Q: What does r2SCAN meta-GGA give for magnesium silicon diphosphide (P3m1) (remark: without LO-TO splitting)?
A: The highest optical phonon frequency at Γ is 573 1/cm.

Q: What does LAK give for rock-salt hafnium(IV) carbide (remark: without LO-TO splitting)?
A: The highest optical phonon frequency at Γ is 398 1/cm.

Task: estimate the rigid-ion Morse (force field) result for Ba3ZrSn2O9 (barium zirconium tin oxide) (P-3m1) (remark: without LO-TO splitting).
Answer: highest optical phonon frequency at Γ 844 1/cm

Task: estimate the SevenNet-l3i5 (machine-learned potential) result for ScBi2AlO6 (scandium bismuth aluminum oxide) (R3) (remark: without LO-TO splitting).
Answer: highest optical phonon frequency at Γ 670 1/cm

Task: estimate the r2SCAN meta-GGA result for zinc-blende gallium monophosphide (remark: without LO-TO splitting).
Answer: highest optical phonon frequency at Γ 368 1/cm
When it is measured, the highest zone-centre phonon is 365 cm⁻¹ (zincblende, quoted experimental phonon frequency).

Task: estimate the GGA-PBEsol result for ordered Sn0.5Ge0.5S (R-3m) (remark: without LO-TO splitting).
Answer: highest optical phonon frequency at Γ 231 1/cm

Task: estimate the GGA-PBEsol result for In2GaAlP4 (P-4m2) (remark: without LO-TO splitting).
Answer: highest optical phonon frequency at Γ 423 1/cm

Task: estimate the DFT-LDA result for Ge2Si (C2/m) (at 8 GPa) (remark: without LO-TO splitting).
Answer: highest optical phonon frequency at Γ 519 1/cm

Q: What does WC give for t-hafnium(IV) oxide (+1% biaxial strain in the (110) plane) (remark: without LO-TO splitting)?
A: The highest optical phonon frequency at Γ is 665 1/cm.
Experiment gives unstrained HfO2 (P21/c) a highest zone-centre phonon of 773 cm⁻¹ (Raman scattering).

Task: estimate the PET-OMat-S (machine-learned potential) result for ordered Ge0.75Si0.25 (P-4m2) (+2% uniaxial strain along [001], other dimensions held) (remark: without LO-TO splitting).
Answer: highest optical phonon frequency at Γ 376 1/cm

Task: estimate the PBE+D3 result for zinc germanium dinitride (R3m) (remark: without LO-TO splitting).
Answer: highest optical phonon frequency at Γ 732 1/cm
Experiment gives ZnGeN2 (Pna21) a highest zone-centre phonon of 785.9 cm⁻¹ (single crystal, polarized micro-Raman).

Q: What does DFT-LDA give for trigonal tellurium (P3221) (+1.6% uniaxial strain along [11-20]) (remark: without LO-TO splitting)?
A: The highest optical phonon frequency at Γ is 127 1/cm.
As measured, unstrained Te (trigonal, P3121) has a highest zone-centre phonon of 140 cm⁻¹ (300 K, Raman scattering).